Crystal & Symmetry & System & Functional & Remark & Result & expt. \\
\hline
Zn2Ge & Fm-3m & - & LDA & - & lowest zone-centre optic mode frequency (negative when imaginary) 131.4 cm-1 & - \\
tetragonal Mg$_{2}$ZnCdS$_{4}$ & I-4 & - & MACE-MPA-0 (machine-learned potential) & - & shear modulus (VRH average) 21.32 GPa; polycrystalline Young's modulus (Hill) 57.02 GPa; single-crystal elastic constant C11 74.73 GPa; single-crystal elastic constant C12 49.96 GPa; single-crystal elastic constant C13 50.17 GPa; single-crystal elastic constant C33 75.84 GPa & - \\
1T-VTe$_{2}$ & - & sheared by +4.5% between the [1-100] and [11-20] axes & HSE12s & - & calculated bandgap 0.0 eV & - \\
tetragonal ordered W$_{0.75}$Mo$_{0.25}$ & P4/mmm & - & LAK & - & calculated bandgap 0.0 eV & - \\
triclinic MgCdZnS$_{3}$ & P1 & - & GGA-PBEsol & without LO-TO splitting & highest phonon wavenumber at q = 0 (without LO–TO splitting) 351 cm-1 & - \\
half-Heusler LuNiSb & F-43m & - & GGA-PBEsol & - & atomic volume 20 Å3/atom & volume 20.04 Å³/atom (diffraction) \\
tetragonal Hf$_{3}$Ru$_{2}$Cu & P4/mmm & - & GGA-PBEsol & - & lowest zone-centre optic mode frequency (negative when imaginary) 69.06 cm-1 & - \\
SrPt3Tl2 & P6/mmm & - & HSE & - & formation enthalpy -0.5 eV/atom & - \\
tetragonal NiCuAs & P4/nmm & - & GGA-PBEsol & without LO-TO splitting & highest phonon wavenumber at q = 0 (without LO–TO splitting) 249 cm-1 & - \\
orthorhombic Ca$_{2}$CdNi$_{2}$ & Immm & - & vdW-DF-cx & - & calculated bandgap 0.0 eV & - \\
orthorhombic PtPd$_{2}$Cu & Cmmm & - & r²SCAN & - & cell length a 5.392 Å; lattice parameter b 7.728 Å; c-axis lattice parameter 2.736 Å; volumetric mass density 13.73 g/cm3; mean nearest-neighbour (NN) spacing 2.696 Å & - \\
hexagonal NbMo$_{2}$AlC$_{2}$ & P6$_{3}$/mmc & - & r²SCAN & - & density of electronic states g(E) within roughly 0.4 eV on either side of the Fermi level 0.504 states/eV per atom & - \\
vacancy-ordered double perovskite Cs2PbCl6 & Fm-3m & - & HSE & - & calculated lowest direct bandgap 2.565 eV & - \\
orthorhombic TiTaW$_{6}$ & Amm2 & - & HSE & - & lowest zone-centre optic mode frequency (negative when imaginary) 147.6 cm-1 & - \\
trigonal PtO$_{2}$ & P-3m1 & lattice fixed to that of NiO$_{2}$ & r2SCAN+D3(BJ) & without LO-TO splitting & highest phonon wavenumber at q = 0 (without LO–TO splitting) 627 cm-1 & unstrained PtO2 (α, P-3m1): highest zone-centre phonon 560 cm⁻¹ (Eg, highest of Raman-active modes only, Raman scattering) \\
orthorhombic-I HfO$_{2}$ & - & - & GGA-PBEsol & - & atomic volume 11 Å3/atom & volume 11.04 Å³/atom (diffraction) \\
BiSbSe2Te & P21/m & at 3 GPa & r2SCAN+D3(BJ) & - & lowest zone-centre optic mode frequency (negative when imaginary) 41.15 cm-1 & - \\
TlHGeF6 & P1 & - & SevenNet-0 (machine-learned potential) & - & compression modulus 11 GPa & - \\
Y2Zn & I4/mcm & - & GGA-PBEsol & - & direction-averaged Drude plasma frequency 2.692 eV; ħω_p,ab 2.362 eV; Drude plasma energy ħω_p along the c axis 3.254 eV; ρ$_{0λ}$ averaged over transport directions 14.17 10⁻¹⁶ Ω m²; resistivity–mean free path product in the basal plane 17.96 10⁻¹⁶ Ω m²; ρλ along the c-axis 9.958 10⁻¹⁶ Ω m² & - \\
trigonal B$_{3}$AlP$_{2}$Sb$_{2}$ & P3m1 & - & r2SCAN+SOC & - & atomic volume 17 Å3/atom & - \\
tetragonal SrPdAl$_{3}$ & I4mm & sheared by +3.38% between the [001] and [110] axes & vdW-DF3-opt1 & - & calculated bandgap 0.0 eV & - \\
tetragonal FeBe$_{3}$ & P4/mmm & - & GGA-PBEsol & not the ground state & volumetric mass density 4.170 g/cm3; mean nearest-neighbour (NN) spacing 2.253 Å; cell length a 3.186 Å; c-axis lattice parameter 3.252 Å; mean distance between the beryllium site and the 12 closest atoms 2.268 Å & - \\
tetragonal LaAsTe & P4/nmm & - & AM05 & - & density of electronic states g(E) within roughly 0.2 eV on either side of the Fermi level 0.349 states/eV per atom & - \\
H4SnP2F2 & C2/m & - & r2SCAN+D3(BJ) & - & lowest zone-centre optic mode frequency (negative when imaginary) 64.81 cm-1 & - \\
monoclinic Ca$_{4}$ClF$_{7}$ & Pm & - & PET-MAD-S 1.6 (machine-learned potential) & - & atomic volume 15 Å3/atom & - \\
hexagonal ordered In$_{0.5}$Ga$_{0.5}$ & P-6m2 & - & TPSS & - & atomic volume 23 Å3/atom & - \\
In3P2As & P-3m1 & +1% uniaxial strain along [0001] & optB88-vdW & - & atomic volume 22 Å3/atom & - \\
monoclinic Ba$_{2}$SiGeO$_{6}$ & P2$_{1}$ & - & HSE & - & calculated lowest direct bandgap 5.907 eV & - \\
triclinic Sn$_{2}$S$_{2}$SeTe & P1 & - & HSE06+D3(BJ) & - & atomic volume 25 Å3/atom & - \\
orthorhombic CaGaAlSe$_{4}$ & Cmcm & - & TM & doubtful & hole effective mass (harmonic mean over directions) 1.213 mₑ & - \\
trigonal Ti$_{2}$CO & P-3m1 & - & LDA & - & atomic volume 10 Å3/atom & - \\
TiVGe & Pmm2 & - & SevenNet-0 (machine-learned potential) & doubtful: it relaxed to a cell whose proportions differ from the given one's by over 8% & lowest zone-centre optic mode frequency (negative when imaginary) 105.1 cm-1 & - \\